Formula; Space group; System; Functional; E_f [eV/atom]; measured
Fr2Rb2OBr2; I4/mmm; -; r²SCAN; -1.6; -
Sc2Ta3N5; P-6m2; -; r²SCAN; -1.8; -
orthorhombic chromium orthovanadate; -; -; GGA-PBE; -2.2; -
Ba4CrF10; I4; -; r2SCAN+U; -3.8; -
LuCoO3 perovskite; Pnma; -; r²SCAN; -2.6; -
Hf4GaC3; P3m1; -; r²SCAN; -1.0; -
CaNiSn; P213; -; r²SCAN; -0.4; -
ordered Rb0.5Na0.5MnP; P4mm; -; r²SCAN; -0.7; -
LiFeAlH6; F-43m; -; r²SCAN; -0.2; -
NaRu2P2; I4/mmm; -; r2SCAN+rVV10; -0.7; -
Li3VS4; I-42m; -; r²SCAN; -1.2; -
rutile-type chromium dioxide; -; -; r²SCAN; -2.2; formation enthalpy -2.07 eV/atom (298 K, thermochemical tables)
tin monoselenide (SnSe); P-3m1; -; r2SCAN+rVV10; -0.4; SnSe (Pnma): formation enthalpy -92 kJ/mol, or -0.477 eV/atom (298 K)
Fe5Rh7; P4/mmm; -; r²SCAN; -0.2; -
CsAgCd2P2; C2/m; -; r2SCAN+rVV10; -0.3; -
Ta2PdH2; I4/mmm; -; GGA-PBE; -0.2; -
TiFeAs; Pnma; -; r²SCAN; -0.7; -
K2TiS3; Cmcm; -; HSEsol; -1.5; -
Ba2HfReO6; P4/mmm; -; r²SCAN; -2.9; -
Zr2Al2C3; R-3m; -; r²SCAN; -0.6; -
BaCo2O4; I-4; -; r2SCAN+U; -1.7; -
CaPd2O4; Cmcm; non-spin-polarized; GGA-PBE; -1.1; -
AgBi2SbO6; R3; -; r2SCAN+rVV10; -1.2; -
BaSrCl4; Pmc21; -; r2SCAN+rVV10; -3.0; -